{"compound": "ScCuHf2N4", "space_group": "Cmcm", "method": "PBEsol", "calculated energy gap [eV]": 0.26}
{"compound": "NaLi3Au4Br8", "space_group": "R-3m", "system": "+2.4% biaxial strain in (0001), no Poisson relaxation", "method": "r²SCAN", "calculated energy gap [eV]": 3.05}
{"compound": "Sb2S2Se", "space_group": "Immm", "experimental value": "Sb2S2Se (alloy, Pnma): band gap = 1.42 eV (film, optical transmission)", "method": "r2SCAN0", "remark": "doubtful", "calculated energy gap [eV]": 0.80}
{"compound": "InGaNSb", "space_group": "Pmmm", "method": "HSE06", "calculated energy gap [eV]": 0.00}
{"compound": "SrHfSb2O8", "space_group": "P-3m1", "method": "HSE06", "calculated energy gap [eV]": 4.07}
{"compound": "Sr3Mg2Ag2Sb4", "space_group": "P-3m1", "method": "r²SCAN", "calculated energy gap [eV]": 0.45}
{"compound": "MoMnFeZn", "space_group": "F-43m", "method": "PBEsol+SOC", "calculated energy gap [eV]": 0.00}
{"compound": "Cs2LiYI6", "space_group": "Fm-3m", "system": "uniaxial strain ε = +2% along [110]", "method": "HSE06", "calculated energy gap [eV]": 4.05}
{"compound": "Ti3V3MoCo", "space_group": "Fmmm", "method": "HSE06", "calculated energy gap [eV]": 0.00}
{"compound": "ScGa2AlN4", "space_group": "I-4", "method": "DD-RSH-CAM", "calculated energy gap [eV]": 4.59}
{"compound": "C5H5N3S", "space_group": "P-1", "method": "HSE06+D3", "calculated energy gap [eV]": 3.09}
{"compound": "Zr5Te4", "space_group": "I4/m", "system": "-4.5% biaxial strain in (001), no Poisson relaxation", "method": "r²SCAN", "calculated energy gap [eV]": 0.00}
{"compound": "GaAl2B2Sb5", "space_group": "R3m", "system": "at 4 GPa", "method": "PBEsol", "calculated energy gap [eV]": 0.00}
{"compound": "SiGe3N4O2", "space_group": "P1", "system": "+4.5% biaxial strain in (001), no Poisson relaxation", "method": "B1WC", "calculated energy gap [eV]": 3.91}
{"compound": "MnMoIr6", "space_group": "P-6m2", "system": "FM configuration", "method": "PBEsol", "calculated energy gap [eV]": 0.00}
{"compound": "Zr2Cu3AgGe4", "space_group": "C222", "method": "r²SCAN", "calculated energy gap [eV]": 0.00}